When Sn2SeTe [R-3m] is calculated with DFT (PBEsol), the cell volume per atom is 29 Å³/atom.
We ran SevenNet-l3i5 (machine-learned potential) on InCe3 [#221] and found that its cell volume per atom is 28 Å³/atom.
We ran PET-MAD-S 1.6 (machine-learned potential) on ordered PtGe0.5Si0.5 [#31] (biaxial ε∥ = -1.5%, (001) plane) and found that its cell volume per atom is 16 Å³/atom.
We ran vdW-DF on ReZrS4 [#187] and found that its cell volume per atom is 22 Å³/atom.
When CO2 (carbon dioxide) [#227] is calculated with DFT (PBE), the cell volume per atom is 11 Å³/atom. As measured, CO2 (Pa-3) has a volume of 14.82 Å³/atom (150 K, diffraction).
We ran optB88-vdW on ordered Rb0.5Li0.5TaO3 [#25] ([100] axis strained uniaxially by +1%) and found that its cell volume per atom is 13 Å³/atom.
When B-tantalum pentoxide [#15] (biaxial ε∥ = +2.25%, (010) plane) is calculated with r2SCAN meta-GGA, the cell volume per atom is 12 Å³/atom. When unstrained Ta2O5 (Pmmm) is measured, the volume is 12.73 Å³/atom (diffraction).
When SnBaN2C2S2Cl2 [#6] (biaxial ε∥ = +0.8%, (001) plane) is calculated with DFT (PBEsol), the cell volume per atom is 21 Å³/atom.